Calculated properties

r2SCAN meta-GGA predicts that hexagonal BaCu(CO₃)F₂ in P6₃/m has a mean atomic volume of 12.4 Å^3/atom. As measured, BaCu(CO3)F2 (Pbcm) has a volume of 12.48 Å³/atom (diffraction). r²SCAN+U predicts that monoclinic Li₄CoHfO₆ in C2 has a mean atomic volume of 9.1 Å^3/atom. r²SCAN+rVV10 predicts that triclinic C₈H₁₂ClCu in P1̄ has a mean atomic volume of 9.2 Å^3/atom. Experimentally, it has a volume of 9.85 Å³/atom (173 K, diffraction). r2SCAN meta-GGA predicts that monoclinic Ca₈AgSn₂ in C2/m has a mean atomic volume of 32.5 Å^3/atom.